DFT results

Sn-119 Moessbauer spectrometry of SnGe₂O₄ (space group No. 135) was studied in r2SCAN, where its Sn isomer shift relative to CaSnO₃ or SnO₂ equals 0.17 mm/s, its electric quadrupole splitting at the tin nucleus equals -0.23 mm/s, its principal EFG component Vzz at the Sn site equals 2.55 ×10²¹ V/m² and its tin electric field gradient (EFG) asymmetry parameter equals 0.82.
2H-chromium diselenide was studied in HSE06, where its calculated minimum direct energy gap equals 0.70 eV. Experimentally, CrSe2 (1H (trigonal prismatic) monolayer, P63/mmc) has a band gap of 0.75 eV (monolayer, film, nanostructure, scanning tunneling spectroscopy).
Cr₄InAlC₂ (space group No. 187) was studied in r2SCAN, where its dNN(Cr–C) equals 2.01 Å, its dNN(Cr–Al) equals 2.74 Å and its dNN(Cr–In) equals 2.90 Å.
Cu₅Cr₂O₂(PO₄)₄ (space group No. 5) was studied in r2SCAN+U, where its dNN(P–O) equals 1.50 Å, its dNN(Cu–O) equals 1.88 Å and its dNN(Cr–O) equals 1.90 Å.